## Al2AsBi (#115)
SevenNet-0+D3(BJ) (machine-learned potential) results
single-crystal elastic constant C44: 21.99 GPa
ν_H: 0.366
speed of sound (longitudinal, polycrystalline): 3.938 km s⁻¹
transverse wave speed c_T in a polycrystalline solid: 1.809 km s⁻¹
Debye characteristic temperature from elastic data: 202.9 K

## CoNi2Cu2 (#160), under an applied pressure of 10 GPa
DFT-PBEsol results
atomic volume: 10.3 Å^3/atom

## BaSrIrO4 (#107)
DFT-PBEsol results
a-axis lattice constant: 3.951 Å
c-axis length: 12.96 Å
ρ_calc: 7.897 g/cm^3
mean nearest-neighbour distance: 2.162 Å
min. Ba–1NN distance: 2.532 Å
d_max from Ba to its first coordination shell: 2.853 Å

## Mg3SeTe2 (#156)
DFT (LDA) results
min. optical phonon freq. at Γ (imag. as negative): 32.12 cm-1
mean electronic dielectric constant ε_∞: 5.421

## BaC2 (C2/c)
DFT-PBE results
ρ_calc: 3.777 g/cm^3
mean nearest-neighbour distance: 1.833 Å
a-axis lattice constant: 7.652 Å
lattice parameter b: 4.739 Å
c-axis length: 8.354 Å
conventional unit cell angle β: 110.5 degrees
expt.: BaC2 (I4/mmm): density 3.9 g/cm³ (X-ray density)

## W6Ag (#69), (100) biaxial strain, ε = +1.6%
EAM (force field) results
atomic volume: 16.6 Å^3/atom

## Al2TaNbN4O2 (#1), uniaxial strain ε = -1.6% along [100]
DFT-PBE results
a-axis lattice constant: 5.364 Å
lattice parameter b: 5.858 Å
c-axis length: 5.867 Å
ρ_calc: 4.202 g/cm^3
mean nearest-neighbour distance: 1.835 Å
min. N–1NN distance: 1.861 Å

## shandite-type Ni3Sn2S2 (#166)
HSEsol results
calculated band gap E_g: 0.00 eV
expt.: band gap 0 eV (metallic, no gap)

## CoPtNi2Si4 (#6), (010) biaxial strain, ε = -2%
DFT-PBE results
average DOS within approximately ±0.4 eV of the Fermi level: 0.288 states/eV per atom
elastic strain energy: 5.359 meV per atom
mean in-plane stress σ_∥ (positive = tensile): -3.444 GPa

## W2Ta2S5Se3 (#156)
r²SCAN+rVV10 results
remark: doubtful: it includes the strain energy of another functional's geometry
formation enthalpy: -0.97 eV/atom

## magnesium germanium nitride (#156), uniaxial strain ε = -0.8% along [0001]
PET-OMat-S (machine-learned potential) results
elastic strain energy: 0.679 meV per atom
tension-positive uniaxial stress: -2.130 GPa

## GeSi4C4Sn (#156), (0001) biaxial strain, ε = +0.75%
rev-vdW-DF2 results
strain along the (0001) plane normal: -0.151 %